First-principles data

[MACE-MPA-0 (machine-learned potential)] SrAuCdGe2 (space group I-4m2): Voigt–Reuss–Hill shear modulus = 23.42 GPa, Young's modulus E in the Hill approximation = 62.10 GPa, elastic constant C11 = 97.51 GPa, elastic constant C12 = 28.36 GPa, elastic constant C13 = 48.08 GPa, elastic constant C33 = 91.01 GPa
[DFT-PBEsol] Cs2TlCl5 (space group I4mm): V/N = 35 Å^3/atom [lab value: Cs2TlCl5 (Pnma): volume 32.49 Å³/atom (diffraction)]